compound	space group	case	functional	remark	result	experimental value
ZnLaSbO	P4/nmm, #129	-	GGA-PBEsol	-	calculated band gap 0.00 eV	-
molybdenum	-	slab model of the (110) surface, ~9 Å thick, outermost Mo replaced by W	rSCAN	-	work function 4.96 eV	-
InGaNAs	P3m1	-	GGA-PBEsol	-	formation energy 0.17 eV per atom	-
In3GaTe2Se2	P3m1	Bi substituting for Te (site 1 of 2), 1 in 8	HSE06 hybrid DFT	doubtful	net spin moment of the cell 0.000 μB; largest spin moment on one atom 0.000 μB	-
NiIrSi$_{2}$(110) surface	Pmm2, #25	8.9 Å thick	GGA-PBEsol	-	mean distance to the nearest neighbour 2.326 Å; distance between the film's outermost nuclei 6.990 Å; shortest distance between two atoms 2.280 Å	-
NbZrCN	P3m1, #156	-	GGA-PBEsol	-	density of states within about 0.2 eV of the Fermi level 0.199 states/eV per atom; shear modulus (Hill average) 162.2 GPa; Young's modulus (Hill average) 408.9 GPa; elastic constant C11 529.9 GPa; elastic constant C12 167.5 GPa; elastic constant C13 148.6 GPa	-
germanium carbide(11$\bar{2}$0) surface	R$\bar{3}$m, #166	8.1 Å thick	GGA-PBE	-	surface energy 1.34 J/m²	-
InGaAl2Sb4	Cm	(010) surface, 8.8 Å film	PBE+D3	-	ionization energy 4.57 eV	-
InBAl$_{8}$As$_{6}$Sb$_{4}$	Pm, #6	-	PW91	doubtful: it includes the strain energy of another functional's geometry	formation energy -0.22 eV per atom	-
GaIn$_{2}$As$_{2}$Sb(010) surface	Imm2, #44	6.5 Å thick	GGA-PBE	-	mean distance to the nearest neighbour 2.602 Å; distance between the film's outermost nuclei 4.659 Å; shortest distance between two atoms 2.525 Å	-
thortveitite-type YPS	-	-	GGA-PBE	-	volume 13.3 Å³ per atom	volume = 12.91 Å³/atom (100 K, diffraction)
MgGeSSe	R3m, #160	-	GGA-PBE	-	lattice constant a 3.886 Å; lattice constant c 19.09 Å	-
ordered Mg$_{0.5}$Cd$_{0.5}$Te(11$\bar{2}$0) surface	R3m, #160	6.9 Å thick	HSE06 hybrid DFT	-	calculated smallest direct gap 2.712 eV	-
AgPtSr$_{2}$As$_{2}$(11$\bar{2}$0) surface	P$\bar{6}$m2, #187	4.3 Å thick	PET-OMat-S (machine-learned potential)	-	surface energy 0.66 J/m²	-
Zn3SSe2	Cmc21	(100) surface, 11.7 Å film	r2SCAN meta-GGA	-	electron affinity 3.53 eV	-
Cs2TeI6	Fm-3m	(111) surface, 13.4 Å film	GGA-PBEsol	-	ionization energy 5.68 eV	-
Hf3CN2	I4/mmm	neutral O interstitial, 30-atom cell	r²SCAN+D3(BJ)	-	density of states within about 0.4 eV of the Fermi level 0.195 states/eV per atom	-
B$_{3}$C$_{6}$PN$_{2}$	P1, #1	-	GGA-PBEsol	-	electron effective mass 0.41 electron masses	-
BiSbSe$_{3}$	R3m, #160	ultrathin sheet, 1-layer	r²SCAN+rVV10	doubtful	ionization energy 5.83 eV	-
Ti$_{2}$CN(10$\bar{1}$0) surface	P$\bar{3}$m1, #164	10.4 Å thick	PET-MAD-S 1.6 (machine-learned potential)	-	surface energy 2.71 J/m²	-
ordered In$_{0.5}$Ga$_{0.5}$Se	-	ultrathin sheet	GGA-PBEsol	-	calculated band gap 1.63 eV	-
ZrHf$_{2}$S$_{6}$	-	neutral point defect V$_{Zr}$ in a sheet, supercell of 36 atoms	HSEsol	-	ionization energy 6.97 eV	-
Al$_{6}$P$_{4}$SbAs	Cm, #8	-	GGA-PBE	doubtful	electron effective mass 0.32 electron masses	-
PdIr$_{3}$	Pm$\bar{3}$m, #221	-	MACE-MPA-0 (machine-learned potential)	-	transverse speed of sound in a polycrystal 2.829 km/s; elastic Debye temperature 385.4 K	-